Calculated properties

Crystal & Symmetry & System & Theory & Result & experiment \\
\hline
orthorhombic K$_{2}$Zn$_{3}$S$_{4}$ & Ibam & - & HSE06 & calculated band gap 3.86 eV & K2Zn3S4 (P2/c): band gap 3.7 eV (powder, diffuse reflectance) \\
orthorhombic CaTa$_{2}$O$_{6}$ & Pnma & - & HSE06 & calculated band gap 5.16 eV & CaTa2O6 (phase not stated): band gap 4.0 eV \\
triclinic Ca$_{8}$La$_{8}$Co$_{7}$RhNb$_{8}$O$_{48}$ & P1 & - & r2SCAN+U & cell volume per atom 12.5 Å^3/atom & - \\
cubic Mn$_{3}$GeC & Pm$\bar{3}$m & - & r2SCAN & formation energy from the elements -0.10 eV per atom & - \\
monoclinic AgAlP$_{2}$Se$_{6}$ & C2 & - & an optimally tuned hybrid (PBE-based) & tuned short-range Hartree–Fock exchange fraction 29.8 %; WF spread Ω for the orbital used to tune the hybrid 3.07 Å² & - \\
Mg2Rh3Sn & Cmmm & (111) surface & r2SCAN & E$_{vac}$ − E$_{F}$ 4.17 eV & - \\
FeIrSb₄C₆O₆F₂₆ & P1 & - & r2SCAN+rVV10 & shear elastic modulus 6 GPa; Young's modulus 15 GPa & - \\
Na6CdCl8 & Fm-3m & - & r2SCAN+rVV10 & cell volume per atom 22.9 Å^3/atom & - \\
GdSiI & P-3m1 & - & HSE06 & calculated band gap 0.00 eV & - \\
orthorhombic CuZnPdO$_{4}$ & Imma & neutral oxygen vacancy, O-rich & r2SCAN & defect formation energy 1.77 eV & - \\
orthorhombic CaRh$_{3}$Si$_{2}$ & Imma & - & r2SCAN & cell volume per atom 15.9 Å^3/atom & - \\
rhombohedral MgIn$_{2}$Se$_{2}$S$_{2}$ & R$\bar{3}$m & - & DD-r2SCANH with spin-orbit coupling & DD-r2SCANH minimum direct gap minus fundamental gap 0.00 eV & - \\
orthorhombic Lu$_{2}$MgS$_{4}$ & Pnma & - & r2SCAN & net magnetization 0.00 μB per atom & - \\
orthorhombic HfAsSe & Immm & - & r2SCAN & net magnetization 0.00 μB per atom & - \\
monoclinic As$_{2}$TeSe$_{2}$ & P2$_{1}$/c & - & r2SCAN & calculated direct gap E$_{g}$^dir 1.67 eV & - \\
monoclinic Ag$_{3}$VO$_{4}$ & C2/c & neutral oxygen vacancy, O-rich & r2SCAN+rVV10 & defect formation energy 2.94 eV & - \\